When AlPt2Ti (P4/mmm, #123) is calculated with HSE12, the lowest zone-center optical phonon frequency (negative if imaginary) is 81.16 1/cm.
When C5FeO5 (C2/c, #15) (pressurized to 3 GPa) is calculated with PET-OMAD-S+D3(BJ) (machine-learned potential), the volume is 13 Å³/atom. In experiments on C5FeO5 (C2/c) at ambient pressure, the volume is 16.01 Å³/atom (diffraction).
When MnPd4Cu3Ni (Fmm2) (at 6 GPa) is calculated with LDA, the density of states N(E) averaged over approximately EF ± 0.2 eV is 0.624 states/eV per atom, the DOS spin polarization near EF is -0.29 % and the maximum local spin moment is 3.499 μ_B.
When Zr10CrW (P-1) (+1.6% biaxial strain in the (001) plane) is calculated with SOGGA, the density of states N(E) averaged over approximately EF ± 0.4 eV is 1.418 states/eV per atom.
When AuCrPd6 (P4/mmm, #123) is calculated with PBEsol (remark: not the ground state), the vt (polycrystal) is 2.160 km/s and the Debye temperature derived from elastic moduli is 296.1 K.
When Cd2Pb2Se3Te (P3m1) is calculated with PBEsol, the volume is 34 Å³/atom.
When CdPbSe4Sn2 (P-1, #2) is calculated with PET-MAD-S 1.6 (machine-learned potential), the E_form is -0.5 eV atom⁻¹.
We ran HSE06 on K2CaZrSe4 (P2/m) and found that its D_calc is 3.877 g cm⁻³, its mean nearest-neighbour distance is 2.883 Å, its lattice parameter along the a axis is 7.228 Å, its b lattice parameter is 4.099 Å, its c lattice constant is 7.940 Å and its lattice angle β of the conventional cell is 106.9 degrees.
When Al2Hf2O7 (C2/m, #12) is calculated with HSE06, the theoretical Eg is 5.4 eV.
When Br6K2Os (Fm-3m, #225) (uniaxial strain ∥ [111]: +1%) is calculated with r2SCAN, the lattice parameter along the a axis is 10.37 Å, the D_calc is 4.462 g cm⁻³, the mean nearest-neighbour distance is 2.749 Å, the minimum distance from Os to its nearest neighbors is 2.491 Å, the maximum distance from Os to its first-shell neighbors is 2.491 Å and the strain averaged over the two transverse directions is -0.228 %. Experiment gives unstrained Br6K2Os (K2PtCl6 type (J1_1), Fm-3m) a = 10.32 Å.
When ZnHfO3 (R-3c) is calculated with r2SCAN, the volume is 12 Å³/atom.
When Pd7Si (Fm-3m, #225) is calculated with PET-OMat-S (machine-learned potential), the polycrystalline P-wave velocity is 4.612 km/s, the vt (polycrystal) is 1.929 km/s and the Debye temperature derived from elastic moduli is 263.7 K.
We ran r2SCAN on Mg3Zn3S2Se4 (P3m1) (at 1 GPa) and found that its theoretical Eg is 2.4 eV.
We ran PBEsol+DMFT on YFeO3 (P4mm) (remark: not the ground state) and found that its theoretical Eg is 3.0 eV. As measured, YFeO3 (Pnma) has a band gap of 2.6 eV (n-type electrode).
When Ru3AgCo3 (R3m) is calculated with PET-OMat-S (machine-learned potential), the arithmetic mean of the Voigt and Reuss shear moduli is 92.36 GPa, the E_Hill is 238.8 GPa, the stiffness matrix element C11 is 374.5 GPa, the stiffness matrix element C12 is 143.2 GPa, the stiffness matrix element C13 is 96.38 GPa and the stiffness matrix element C33 is 320.3 GPa.
We ran PET-OMat-S+D3(BJ) (machine-learned potential) on C14H10Br4FeS9 (P-1, #2) and found that its lowest zone-center optical phonon frequency (negative if imaginary) is 22.63 1/cm.
We ran PBEsol on Mn3Sn2 (Pnma, #62) (shear strain of +5.4% between the [100] and [010] directions) and found that its magnetic moment is 1.3 Bohr magnetons per atom.
When pyrochlore O7Ru2Y2 (uniaxial strain ∥ [001]: -1.5%) is calculated with HSE06 (remark: doubtful: the cells may be in different spin or electronic states, so their differences needn't come from the stated change), the magnetic moment is 0.0 Bohr magnetons per atom.
When Al6BAs7 (R3m) is calculated with HSE06, the theoretical Eg is 1.1 eV.
When ZrNb3Co (R3m) is calculated with LDA (remark: doubtful: it includes the strain energy of another functional's geometry), the E_form is 0.1 eV atom⁻¹.
We ran PBEsol on IrPtNi2Al4 (R-3m) and found that its lowest zone-center optical phonon frequency (negative if imaginary) is 58.88 1/cm.
When CuIn5Pd4 (P3m1, #156) is calculated with r2SCAN, the D_calc is 9.444 g cm⁻³, the mean nearest-neighbour distance is 2.720 Å, the lattice parameter along the a axis is 3.226 Å, the c lattice constant is 20.74 Å and the average nearest-neighbor distance at the 12-coordinate Pd site is 2.985 Å.
We ran PBEsol on Ag2AlF6Na (Fm-3m, #225) (pressurized to 1.5 GPa) and found that its electron effective mass m* is 0.45 m_e.
We ran TPSSh on alpha-AgGaO2 (R-3m) (+1.5% biaxial strain in the (0001) plane) and found that its theoretical Eg is 1.5 eV. As measured, unstrained AgGaO2 (α, delafossite, R-3m) has a band gap of 2.38 eV.